DFT results

According to PBE, Bi3SbSeTe5 [Cm, no. 8] has a volume of 35.3 Å³ per atom. According to r2SCAN, NbTa3 [Cmmm, no. 65] has a volume of 18.1 Å³ per atom. According to r2SCAN, CoCuAl5 [Cm, no. 8] (uniaxial [010] strain of -1.2%) has a volume of 14.0 Å³ per atom. At the MACE-MPA-0 (machine-learned potential) level, Pb2SnZrS2O4 [I4/m, no. 87] shows a volume of 17.5 Å³ per atom. At the SevenNet-0 (machine-learned potential) level, BaHfFe2Si2 [P4mm] (-0.8% biaxial strain in the (100) plane) shows a volume of 19.9 Å³ per atom. Measurements on HgCl (I4/mmm) find a volume of 27.35 Å³/atom (diffraction). At the rev-vdW-DF2 level, mercurous chloride [I4/mmm, no. 139] shows a volume of 27.6 Å³ per atom. According to PBE, Sc2InAlN4 [Cmmm, no. 65] (uniaxial [100] strain of -1%) has a volume of 11.1 Å³ per atom. According to PET-OMAD-S+D3(BJ) (machine-learned potential), HZO [Pc, no. 7] ((001) plane strained biaxially by -1.5%) has a volume of 10.7 Å³ per atom. At the r2SCAN level, Ta2CN [C2/m] shows a volume of 11.0 Å³ per atom. At the TPSS level, YLuSi2O7 [C2, no. 5] (uniaxial [001] strain of -1.6%) shows a volume of 12.7 Å³ per atom. At the EAM (force field) level, PdNi2 [I4/mmm, no. 139] shows a volume of 12.4 Å³ per atom. In experiments on Hg (P21/c), the volume is 45.13 Å³/atom (diffraction). According to optB88-vdW, face-centered cubic Hg [Fm-3m] has a volume of 30.6 Å³ per atom. At the PBE level, KSc2CuO4 [C2/m, no. 12] (P = 4 GPa) shows a volume of 13.3 Å³ per atom. At the PBEsol level, In4Te2SeS [I-4m2, no. 119] ((001) plane strained biaxially by +3%) shows a volume of 27.4 Å³ per atom. According to PBEsol, Sn2Si3Ge5 [I-4m2, no. 119] has a volume of 23.9 Å³ per atom. At the rev-vdW-DF2 level, MgHgS2 [R3m] shows a volume of 22.0 Å³ per atom. According to RPBE, Ti2Ag [I4/mmm] (at 1.5 GPa) has a volume of 17.6 Å³ per atom. At the rVV10 level, HfPdS4 [P2/m, no. 10] shows a volume of 20.9 Å³ per atom. According to r2SCAN, Ba2OsAlS6 [Fm-3m, no. 225] has a volume of 21.6 Å³ per atom. At the PET-OMat-S (machine-learned potential) level, WCo6 [I4/mmm, no. 139] shows a volume of 11.6 Å³ per atom. As measured, Ni (Fm-3m) has a volume of 10.94 Å³/atom (293 K, diffraction). At the PBEsol level, face-centered cubic nickel (spins antiparallel between neighbouring (001) planes) shows a volume of 10.3 Å³ per atom. According to PBE, La4AgHgCu2Sb8 [I-42m, no. 121] (uniaxial [001] strain of -3%) has a volume of 26.0 Å³ per atom. At the PBE level, MnFe2Pt2Ni7 [Pmmm, no. 47] shows a volume of 12.1 Å³ per atom. At the PBE level, Ga2SiO5 [Pnnm, no. 58] shows a volume of 12.1 Å³ per atom. Experiment gives unstrained SrI2 (Pbca) a volume of 41.45 Å³/atom (diffraction). According to SevenNet-0 (machine-learned potential), strontium iodide [Fm-3m, no. 225] ((001) plane strained biaxially by +3%) has a volume of 45.8 Å³ per atom. According to PET-OMat-S (machine-learned potential), SnSi7 [P-43m, no. 215] has a volume of 22.0 Å³ per atom. According to PBEsol, Ga3N2Sb [P3m1, no. 156] has a volume of 16.1 Å³ per atom. According to PBE, Hf3NbO8 [I-42m] (-1.5% uniaxial strain along [001]) has a volume of 11.1 Å³ per atom. According to PBEsol, Sr2SnTiO6 [Amm2, no. 38] has a volume of 13.0 Å³ per atom. At the PBE level, BaSc2SnO6 [R32, no. 155] shows a volume of 13.9 Å³ per atom. According to PET-MAD-S 1.6 (machine-learned potential), ScGaN2 [R-3m, no. 166] ((0001) plane strained biaxially by -0.5%) has a volume of 10.3 Å³ per atom. At the PBE level, FePtNi3 [I4mm, no. 107] ((001) plane strained biaxially by -2%) shows a volume of 12.0 Å³ per atom.